Computed values

1. SrZnBiH (space group P3m1), (11-20) surface: r²SCAN surface energy 0.6 J/m2
2. B2CaO4 (space group Pbcn): r²SCAN volume 11 Å³/atom [lab value: volume 10.98 Å³/atom (diffraction)]